We ran r2SCAN+rVV10 on Cs2Au3TlAs2 (R-3m) and found that its ρ is 8.15 g/cc, its decomposition energy (negative if stable) is 115 meV/atom and its cohesive energy is 3.01 eV atom⁻¹.

When K2AgAs (Cmcm) is calculated with r2SCAN+rVV10, the E_f is -0.5 eV atom⁻¹.

We ran r2SCAN+U on CsMnBr4 (C2221) (remark: the magnetic order is undecided) and found that its net magnetic moment μ is 0.7 μ_B/atom.

When FeCrSe2 (P-3m1) is calculated with DFT-r2SCAN, the volume per atom is 18 Å³ per atom.

When Ti5Sn2S12 (C2/m) is calculated with r2SCAN+rVV10, the ρ is 3.49 g/cc, the decomposition energy (negative if stable) is 39 meV/atom and the cohesive energy is 4.87 eV atom⁻¹.

When M'-lutetium orthotantalate is calculated with r2SCAN+U, the volume per atom is 12 Å³ per atom. Experiment gives LuTaO4 (P2/c) a volume of 11.92 Å³/atom (diffraction).

We ran DFT-r2SCAN on GdTi6Sn4 (R-3m) and found that its net magnetic moment μ is 0.0 μ_B/atom.

When Ti4N5 (Cmcm) is calculated with DFT-r2SCAN, the ρ is 4.94 g/cc, the cohesive energy is 6.45 eV atom⁻¹ and the DOS at EF is 0.24 per eV per atom.

We ran r2SCAN+U on Ni2FeOF5 (I41md) and found that its ρ is 4.71 g/cc and its decomposition energy (negative if stable) is 34 meV/atom.

We ran the learned potential PET-MAD, at its own relaxed structure and not DFT's on Bi2GeSe4 (Pm) and found that its equilibrium volume predicted by a machine-learned interatomic potential is 29.41 Å³ per atom, its MLFF formation energy at the MLFF-optimized geometry is -0.328 eV atom⁻¹ and its energy above the convex hull after relaxation with a machine-learned potential alone is 53 meV/atom.

When NbBO4 (I41/a) is calculated with DFT-r2SCAN, the net magnetic moment μ is 0.0 μ_B/atom.

We ran r2SCANh on CrBO3 (R-3c) and found that its E_f is -2.6 eV atom⁻¹.

When Sn2Sb2Te5 (P-3m1) is calculated with r2SCAN+rVV10, the volume per atom is 32 Å³ per atom.

When AgZnSi3P5 (P1) is calculated with HSEsol, the calculated energy band gap is 1.7 eV.

When ThMgCo4 (F-43m) (double counting: fixed, kelvin: 600) is calculated with PBEsol+DMFT at 600 K with a fixed double counting, paramagnetic, the calculated paramagnetic-phase band gap from dynamical mean-field theory is 0.0 eV, the effective mass enhancement from dynamical mean-field theory is 1.9, the Sommerfeld constant per formula unit calculated within DMFT is 40.1 mJ/(mol K²), the maximum single-axis long-lived local moment of the paramagnetic phase from DMFT is 0.5 Bohr magnetons and the maximum root-mean-square z component of the instantaneous local moment in DMFT is 1.51 Bohr magnetons.

We ran DFT-r2SCAN on K2LiInF6 (Fm-3m) and found that its E_f is -3.0 eV atom⁻¹.

When KErTe2 (R-3m) is calculated with r2SCAN+rVV10, the E_f is -1.6 eV atom⁻¹.

When EuHfO3 (R-3c) is calculated with DFT-PBE, the volume per atom is 14 Å³ per atom.

When La4N2Te3 (C2/m) is calculated with r2SCANh, the volume per atom is 29 Å³ per atom.

We ran r2SCAN+rVV10 on LiCaAs (Pnma) and found that its net magnetic moment μ is 0.0 μ_B/atom.

We ran r2SCAN+rVV10 on SnVF8 (C2/m) and found that its net magnetic moment μ is 0.0 μ_B/atom.

We ran r2SCAN+U on MgNiTc2O6 (R32) and found that its E_f is -1.9 eV atom⁻¹.

When Y2IrCd (Fm-3m) is calculated with DFT-PBE, the ρ is 8.83 g/cc, the decomposition energy (negative if stable) is 70 meV/atom, the cohesive energy is 4.66 eV atom⁻¹ and the DOS at EF is 0.59 per eV per atom.

We ran r2SCAN+rVV10 on BiBeCl5 (Pnma) and found that its volume per atom is 28 Å³ per atom.